Simulation summary

| Crystal | Symmetry | Case | expt. | Theory | Remark | Result |
|---|---|---|---|---|---|---|
| Au2GeHgS4 | #31 | - | - | WC | doubtful: it includes the strain energy of another functional's geometry | formation energy -0.14 eV/atom |
| OsTaTi2 | #123 | - | - | HSE06 | doubtful: it includes the strain energy of another functional's geometry | formation energy -0.45 eV/atom |
| tetradymite-type Bi2Te2Se | R-3m | - | band gap = 0.3 eV (kawazulite, rhombohedral tetradymite-type, single crystal, 295 K, infrared reflectance with Kramers-Kronig analysis) | HSE06+D3 | - | calculated smallest direct gap 0.645 eV |
| Ni2SbSn | #187 | +2.25% (11-20) biaxial strain | - | PBEsol | - | volume 17.1 Å³/atom |
| Al2C6Cl10N2Te4 | #2 | - | - | rVV10 | - | hole mass (harmonic mean over directions) 1.750 m_e |
| FeNi2Pt3 | #2 | C2/m configuration | - | r2SCAN | - | magnetic moment 0.97 μB/atom |
| ordered Ga0.875Al0.125N | #8 | under 4 GPa | - | GFN1-xTB (tight binding) | - | volume 12.4 Å³/atom |
| C14 TiCr2 | P63/mmc | -2.25% biaxial strain in the (10-10) plane | unstrained TiCr2 (P63/mmc): volume = 14.05 Å³/atom (diffraction) | HSE06 | - | volume 12.7 Å³/atom |